Calculated properties

DFT-PBEsol run on Hf3Zn (space group No. 25) finished: V/N = 19.6 Å3/atom
DFT-r2SCAN run on B3 titanium monocarbide finished: V/N = 13.2 Å3/atom; vs experiment: TiC (Fm-3m): volume = 10.13 Å³/atom (diffraction)
rev-vdW-DF2 run on SnMoSe4 (space group P-6m2) finished: V/N = 23.1 Å3/atom
WC run on PbSn (space group No. 51) finished: V/N = 38.6 Å3/atom
DFT-PBE run on AgTaP2 (space group R-3m), at 2.5 GPa finished: V/N = 17.1 Å3/atom
rev-vdW-DF2 run on SnGeBi2Se5 (space group No. 160) finished: V/N = 27.8 Å3/atom
DFT-r2SCAN run on Ti2IrPdSi4 (space group No. 6), -1.5% biaxial strain in the (001) plane finished: V/N = 14.4 Å3/atom
DFT-PBEsol run on CuCd (space group No. 221) finished: V/N = 15.3 Å3/atom